{"compound": "Sc₂FeAlC", "space_group": "P4/mmm, No. 123", "system": "external pressure of 3 GPa", "method": "hybrid DFT (HSE06)", "volume [Å³/atom]": 14.5}
{"compound": "AgInTeS", "space_group": "I212121", "system": "-1% uniaxial strain along [100]", "method": "PET-MAD-S 1.6+D3(BJ) (machine-learned potential)", "volume [Å³/atom]": 28.2}
{"compound": "body-centered tetragonal Sn", "space_group": "I4/mmm, No. 139", "method": "DFT (r2SCAN)", "volume [Å³/atom]": 27.1, "experiment": "volume 29.51 Å³/atom (diffraction)"}
{"compound": "UPt₂Si₂", "space_group": "P4/nmm, No. 129", "method": "DFT (r2SCAN)", "volume [Å³/atom]": 17.4, "experiment": "volume 17.07 Å³/atom (diffraction)"}
{"compound": "HfZrMoO6", "space_group": "Cm", "method": "DFT (r2SCAN)", "volume [Å³/atom]": 11.2}
{"compound": "rock-salt SrO", "method": "PET-OMAD-S (machine-learned potential)", "volume [Å³/atom]": 16.8, "experiment": "volume 14.99 Å³/atom (diffraction)"}
{"compound": "LiAsO₂", "space_group": "P4/nmm, No. 129", "method": "hybrid DFT (HSE06)", "volume [Å³/atom]": 11.5}
{"compound": "Sr₂YBiO₂Te₃", "space_group": "Cm, No. 8", "system": "biaxially strained by -2.4% in the (001) plane", "method": "DFT (r2SCAN)", "volume [Å³/atom]": 27.2}
{"compound": "CrNi₅P", "space_group": "P4/mmm, No. 123", "method": "DFT (PBEsol)", "volume [Å³/atom]": 11.1}
{"compound": "Ga₃As₂Sb", "space_group": "P31m, No. 157", "method": "PET-OMat-S+D3(BJ) (machine-learned potential)", "volume [Å³/atom]": 24.8}
{"compound": "Nb₄MnRu", "space_group": "Amm2, No. 38", "method": "MACE-MPA-0 (machine-learned potential)", "volume [Å³/atom]": 16.3}
{"compound": "IrGa₂O₆", "space_group": "Pnnm, No. 58", "method": "DFT (r2SCAN)", "volume [Å³/atom]": 10.8}